Cs3PaO4 [Pmmm]
functional: HSE06
calculated band gap E$_{g}$: 2.51 eV

GaAsO$_{3}$ [P-31c]
functional: DD-r2SCANH with spin-orbit coupling
calculated band gap E$_{g}$: 6.09 eV

antifluorite K$_{2}$PdCl$_{6}$
functional: G0W0 with spin-orbit coupling
calculated band gap E$_{g}$: 3.26 eV

Ba$_{2}$Sr$_{2}$Nb$_{2}$O$_{9}$ [P-3m1]
functional: r2SCANh
calculated band gap E$_{g}$: 4.31 eV

Ra$_{2}$YInO$_{5}$ [P4/nmm]
functional: r²SCAN
calculated band gap E$_{g}$: 2.31 eV

CsTaN2 [I-42d]
functional: an optimally tuned hybrid with spin-orbit coupling
calculated band gap E$_{g}$: 3.37 eV
observed: CsTaN2 (Fd-3m): band gap = 2.2 eV (powder, diffuse reflectance)

Mg$_{3}$Hg$_{2}$Se$_{5}$ [I-4m2]
functional: HSEsol
calculated band gap E$_{g}$: 1.39 eV

ScZnAl [R-3m]
functional: PBE
calculated band gap E$_{g}$: 0.00 eV

CdZn(SeCN)$_{4}$ [I-4]
functional: HSE06
calculated band gap E$_{g}$: 4.20 eV

KMgBe$_{3}$N$_{3}$ [P-31m]
functional: r2SCAN+rVV10
calculated band gap E$_{g}$: 1.37 eV

brownmillerite Sr2In2O5 [Ima2]
functional: PBE
calculated band gap E$_{g}$: 1.00 eV

LaTiAsO$_{6}$ [P312]
functional: r²SCAN
calculated band gap E$_{g}$: 3.20 eV

CeCo5P3 [Cmcm]
functional: r²SCAN
calculated band gap E$_{g}$: 0.00 eV

KLiF$_{2}$ [P4/mmm]
functional: HSE06
calculated band gap E$_{g}$: 7.45 eV

MgAgSb [F-43m]
functional: HSE06
calculated band gap E$_{g}$: 0.00 eV
observed: MgAgSb (I-4c2): band gap = 0.16 eV (estimate from experiment)

Co$_{2}$Ga$_{2}$O$_{5}$ [C2/m]
functional: r2SCAN+U
calculated band gap E$_{g}$: 1.41 eV